DFT results

Measurements on unstrained InVO4 (Cmcm) find a highest zone-centre phonon of 918 cm⁻¹ (Raman). When orthorhombic indium vanadate (+0.75% equibiaxial strain in (100)) is calculated with PBEsol (remark: without LO-TO splitting), the highest-frequency Γ mode without LO–TO splitting is 927 cm⁻¹.
We ran r2SCAN on Fe2CrCSn (space group P4/mmm) (-1.5% uniaxial strain along [001]) (remark: without LO-TO splitting) and found that its highest-frequency Γ mode without LO–TO splitting is 615 cm⁻¹.
When α-Bi2SeO5 (-0.8% equibiaxial strain in (100)) is calculated with rVV10 (remark: without LO-TO splitting), the highest-frequency Γ mode without LO–TO splitting is 745 cm⁻¹.
When GePb2Si2C4Sn (space group P1) (-0.5% axial strain in the [001] direction) is calculated with PET-MAD-S 1.6 (machine-learned potential) (remark: without LO-TO splitting), the highest-frequency Γ mode without LO–TO splitting is 733 cm⁻¹.
When ordered Si0.5Ge0.5O2 (space group P1) (external pressure of 2 GPa) is calculated with PBEsol (remark: without LO-TO splitting), the highest-frequency Γ mode without LO–TO splitting is 1086 cm⁻¹.
We ran PBEsol on GaAl5P6 (gallium aluminum phosphide) (space group P-4m2) (external pressure of 3 GPa) (remark: without LO-TO splitting) and found that its highest-frequency Γ mode without LO–TO splitting is 494 cm⁻¹.
When ordered Cd0.6Hg0.4Se (space group I-4m2) (uniaxial [100] strain of +2%, laterally clamped) is calculated with PBEsol (remark: without LO-TO splitting), the highest-frequency Γ mode without LO–TO splitting is 182 cm⁻¹.
We ran SevenNet-l3i5 (machine-learned potential) on Mo4Cr (space group I4/m) (remark: without LO-TO splitting) and found that its highest-frequency Γ mode without LO–TO splitting is 215 cm⁻¹.